## Co2NbB (space group P2_1/c, #14)
DFT-r2SCAN results
mean atomic volume: 10.8 Å³ per atom

## AgCu7F12 (space group R-3)
r2SCAN+U results
mean atomic volume: 11.7 Å³ per atom

## NiSrGe (space group C2/m, #12)
DFT-r2SCAN results
mean atomic volume: 22.6 Å³ per atom
measured: NiSrGe (Pnma): volume = 22.71 Å³/atom (293 K, diffraction)

## Hf2CP (space group R-3m)
DFT-r2SCAN results
mean atomic volume: 15.1 Å³ per atom